Calculated properties

As2Te3 in C2/m, +1.6% uniaxial strain along [100] | LDA (remark: doubtful: the gap is so narrow that the bands may be inverted) | hole mass (harmonic mean over directions): 0.118 m_e [experiment: unstrained As2Te3 (C2/m): hole mass = 0.5 m_e]
In$_{2}$PtBi$_{2}$ in C2/c, monoclinic | PET-OMat-S (machine-learned potential) | formation energy: -0.19 eV per atom
ZrMoMn$_{2}$Ru$_{4}$ in R$\bar{3}$m, rhombohedral, +0.75% biaxial strain in the (0001) plane | PBEsol | density of states within about 0.2 eV of the Fermi level: 0.726 states/eV per atom | spin polarisation near the Fermi level: 60.11 % | largest spin moment on one atom: 3.280 μB | energy relative to the unstrained cell: 1.821 meV/atom | mean in-plane stress, positive in tension: 3.062 GPa
La4S3Te3 in R3m | PBE+D3(BJ) | density: 5.307 g/cm³ | mean distance to the nearest neighbour: 3.008 Å | lattice constant a: 4.411 Å | lattice constant c: 57.64 Å | mean distance from the La site to its 6 nearest neighbours: 3.044 Å
Ca$_{5}$OS$_{4}$ in I4/mmm, tetragonal | MACE-MPA-0 (machine-learned potential) | lowest optical phonon at the zone centre (negative if imaginary): -142.8 cm⁻¹
Ag$_{5}$PS$_{4}$Cl$_{2}$ in Amm2, orthorhombic, -1.6% biaxial strain in the (010) plane | PBE (remark: doubtful) | hole mass (harmonic mean over directions): 1.453 m_e
Li$_{3}$Pb in Fm$\bar{3}$m, cubic | PBEsol | density of states within about 0.2 eV of the Fermi level: 0.317 states/eV per atom | mean Fermi velocity: 8.385 10⁵ m/s | shear modulus (Hill average): 18.21 GPa | Young's modulus (Hill average): 44.71 GPa | elastic constant C11: 36.63 GPa | elastic constant C12: 22.72 GPa
Ga$_{5}$P$_{3}$As$_{2}$ in R3m, rhombohedral | MACE-MPA-0 (machine-learned potential) | bulk modulus: 76 GPa
Ti3VO6 in R3 | PBE | net magnetic moment: 0.11 μB per atom
Sn2CGe in P3m1 | PBEsol (remark: without LO-TO splitting) | highest zone-center phonon frequency: 520 cm⁻¹
NiAs-type TiTe in P63/mmc | PBE | volume: 21.4 Å³ per atom [experiment: volume = 20.34 Å³/atom (diffraction)]
BaTiO$_{3}$ in Amm2, orthorhombic, -0.8% biaxial strain in the (001) plane | PBEsol | lowest optical phonon at the zone centre (negative if imaginary): 99.88 cm⁻¹ | mean electronic relative permittivity: 6.158 | long-wavelength refractive index (mean over directions): 2.482 [experiment: unstrained BaTiO3 (P4mm): electronic permittivity = 5.8 (square of refractive index); unstrained BaTiO3 (orthorhombic, Amm2): refractive index = 2.395 (at 589 nm, least principal value)]
GeSi$_{5}$ in P3m1, trigonal, on the lattice of SnSi5 | PBEsol | calculated smallest direct gap: 1.113 eV
B2NP in P-3m1 | rev-vdW-DF2 | volume: 7.8 Å³ per atom
CuInBi in I4mm, tetragonal | PBE (remark: doubtful) | mean Fermi velocity: 8.689 10⁵ m/s
VSnS$_{4}$, 2D slab | BLYP | work function: 5.81 eV